Calculated properties

| Compound | Symmetry | System | Functional | Calculated band gap [eV] | experimental value |
|---|---|---|---|---|---|
| Nb3Mo4(001) slab | C2/m | 21.3 Å thin film | r2SCAN+rVV10 | 0.00 | - |
| α-SnS | Pnma | - | DFT (PBE) | 0.81 | band gap = 1.16 eV (orthorhombic (GeS-type, Pnma), single crystal, 20 K, x-polarised optical absorption) |
| zincblende Sn0.5Ge0.5(110) slab | - | hydrogen-terminated film, 10.8 Å thick | DFT (PBEsol) | 0.47 | - |
| ordered GaP0.5As0.5(100) slab | Pmn21 | 3.9 Å thin film | DFT (PBEsol) | 1.63 | bulk GaP0.5As0.5 (alloy, F-43m): band gap = 2.0 eV (300 K) |
| ordered Sc0.5In0.5N | - | (11-20) slab, approximately 7 Å thick, with Y on the outermost Sc sites | HSEsol | 2.06 | - |
| VPtSe2Te2 | Cm | two-dimensional (2D) nanosheet, layer count 1 | PBE+D3(BJ) | 0.00 | - |
| TiMo2RuN2 | Imm2 | (100) surface, 6.3 Å film | DFT (PBE) | 0.00 | - |
| ordered GaSe0.25S0.75 | Cm | two-dimensional (2D) nanosheet, 3 monolayers | PBE0@PBE | 3.18 | - |
| SnSiGe2 | R3m | (11-20) surface, 8.3 Å film, hydrogen-capped | rev-vdW-DF2 | 0.88 | - |
| cobalt monoaluminide (CoAl) | P63/mmc | (10-10) surface plane, 4.6 Å thin film | DFT (PBEsol) | 0.00 | bulk CoAl (Pm-3m): band gap = 0 eV (metallic, no gap) |
| Sn3GeTe2S2Se4 | - | two-dimensional (2D) nanosheet | HSEsol | 0.00 | - |
| C | Fd-3m | (111) surface, 16.5 Å film, hydrogen-capped | non-SCC DFTB+LJ (tight binding) | 7.85 | bulk C (diamond, Fd-3m): band gap = 5.47 eV (300 K) |